Q: What does DFT (LDA) give for a (110)-oriented film of AlCr$_2$ (about 8 Å thick, with Si for the outermost Al)?
A: The density of electronic states g(E) within roughly 0.2 eV on either side of the Fermi level is 0.858 states/eV per atom.

Q: What does DFT-PBEsol give for PdAsSe (#198)?
A: The mean atomic volume is 19 Å³ per atom.
In experiments on it, the volume is 18.87 Å³/atom (diffraction).